{"formula": "tetragonal Fe3B2", "sg": "P4/mbm, no. 127", "xc": "r2SCAN", "G [GPa]": 159, "elastic modulus [GPa]": 388}
{"formula": "cubic caesium oxide", "sg": "Fm-3m, no. 225", "observed": "Cs2O (R-3m): volume = 33.10 Å³/atom (diffraction)", "xc": "r2SCAN", "volume per atom [A^3/atom]": 31}